{"formula": "orthorhombic FeCoPd intermetallic", "sg": "Imm2", "xc": "DFT-PBEsol", "DOS within ~0.4 eV of E_F [states/eV per atom]": 1.092, "spin polarization around the Fermi energy [%]": -63.11, "maximum local spin moment [Bohr magnetons]": 2.776}
{"formula": "orthorhombic indium chloride (InCl)", "sg": "Cmcm", "case": "(001) slab, thickness t = 13.4 Å", "xc": "rSCAN", "CBM depth below vacuum [eV]": 3.26}
{"formula": "zinc-blende TiC", "sg": "F-43m", "case": "(110) slab, thickness t = 11.7 Å", "xc": "hybrid DFT (HSE06)", "calculated bandgap energy [eV]": 0.81}
{"formula": "cubic Na3Bi", "case": "(110) slab, thickness t = 5.4 Å", "xc": "rev-vdW-DF2", "work function Φ [eV]": 3.18}
{"formula": "orthorhombic Ba2SrHf2TiO9", "sg": "Cmmm", "xc": "DFT-PBEsol", "remark": "doubtful: the cell and its end members may not have kept one structure", "energy of mixing ΔE_mix (reference states: Ba2SrTi3O9 and Ba2SrHf3O9, both in space group Cmmm) [meV atom⁻¹]": 5.334}
{"formula": "D03-ordered CrFe3", "xc": "DFT (r2SCAN)", "remark": "doubtful", "DOS within ~0.4 eV of E_F [states/eV per atom]": 0.824, "spin polarization around the Fermi energy [%]": 10.39, "maximum local spin moment [Bohr magnetons]": 2.652}
{"formula": "cubic ReSTe", "sg": "F-43m", "xc": "DFT-PBE", "cell volume per atom [Å^3/atom]": 22.0, "experimental value": "volume 21.11 Å³/atom (296 K, diffraction)"}
{"formula": "trigonal ordered Cd0.5Zn0.5Se", "sg": "P3m1", "case": "(11-20) slab, thickness t = 12.4 Å", "xc": "PET-MAD-S 1.6 (machine-learned potential)", "surface formation energy [J/m2]": 0.30}
{"formula": "hafnium tin selenide (Hf3SnSe8)", "case": "2D slab", "xc": "DFT-PBE", "work function Φ [eV]": 5.63}
{"formula": "monoclinic ScInSi2O7", "sg": "C2", "xc": "DFT (r2SCAN)", "conduction-band effective mass [m0]": 0.55}
{"formula": "chalcopyrite AgGaSe2", "case": "Sb incorporated on the Se sublattice (SbSe), 6.25% Sb doping", "xc": "PBE+D3(BJ)", "maximum local spin moment [Bohr magnetons]": 0.179}
{"formula": "tetragonal ThOS", "sg": "P4/nmm", "case": "(100) slab, thickness t = 7.9 Å", "xc": "DFT-PBEsol", "VBM depth below vacuum [eV]": 4.99}